Computed values

CaCu5-type SrPt$_5$ by DFT-PBEsol → atomic volume 18.3 Å³/atom; vs measured: volume = 18.35 Å³/atom (diffraction)
TaNb3Mn2 in Fmm2 by DFT-PBEsol → atomic volume 15.5 Å³/atom
SrCO$_3$ in R3m, rhombohedral, -2.25% isotropic strain within the (11$\bar{2}$0) plane by DFT-HSE06 → atomic volume 12.7 Å³/atom; vs measured: unstrained SrCO3 (Pnma): volume = 12.95 Å³/atom (diffraction)
ZnAlBS$_4$ in I$\bar{4}$, tetragonal by DFT-PBEsol → atomic volume 18.4 Å³/atom
SrO$_2$ in Cmcm, orthorhombic, ε_[001] = +1.5%, uniaxial by r²SCAN+D3(BJ) → atomic volume 17.3 Å³/atom; vs measured: unstrained SrO2 (I4/mmm): volume = 13.76 Å³/atom (diffraction)
thortveitite-type In2Ge2O7 in C2/m by MACE-MPA-0 (machine-learned potential) → atomic volume 13.5 Å³/atom; vs measured: volume = 12.73 Å³/atom (300 K, diffraction)
ZrAuZn$_2$ in Fm$\bar{3}$m, cubic by DFT-r2SCAN → atomic volume 16.4 Å³/atom
ZrWS$_4$ in P$\bar{6}$m2, hexagonal by HSE06+D3(BJ) → atomic volume 18.5 Å³/atom
HgGaAlSeTe3 in P1 by PET-OMAD-S (machine-learned potential) → atomic volume 30.0 Å³/atom
ordered In$_{0.2}$Ga$_{0.8}$Sb in R3m, rhombohedral, 3 GPa by DFT-HSE06 → atomic volume 28.6 Å³/atom
CuAu-ordered GaAlAs2 in P-4m2, at 2 GPa by DFT-HSE06 → atomic volume 22.3 Å³/atom
AlInPSb in Cm by DFT-HSE06 → atomic volume 26.9 Å³/atom
NiCu$_3$ in Pmmm, orthorhombic by MS-B86bl → atomic volume 11.1 Å³/atom
Ge$_3$Ga$_3$Sb$_3$SeS$_2$ in P31m, trigonal, ε_[11$\bar{2}$0] = -1%, uniaxial by r²SCAN+D3(BJ) → atomic volume 26.2 Å³/atom
low cristobalite (SiO$_2$), +1% isotropic strain within the (100) plane by DFT-r2SCAN → atomic volume 14.7 Å³/atom; vs measured: unstrained SiO2 (P41212): volume = 14.27 Å³/atom (diffraction)
SrCaHg2Sn2 in P3m1 by DFT-PBEsol → atomic volume 26.7 Å³/atom